Calculated properties

Task: estimate the rVV10 result for C24H16 (space group P21) (at 4 GPa).
Answer: mean atomic volume 7.8 Å³/atom
When C24H16 (P21) at ambient pressure is measured, the volume is 9.31 Å³/atom (293 K, diffraction).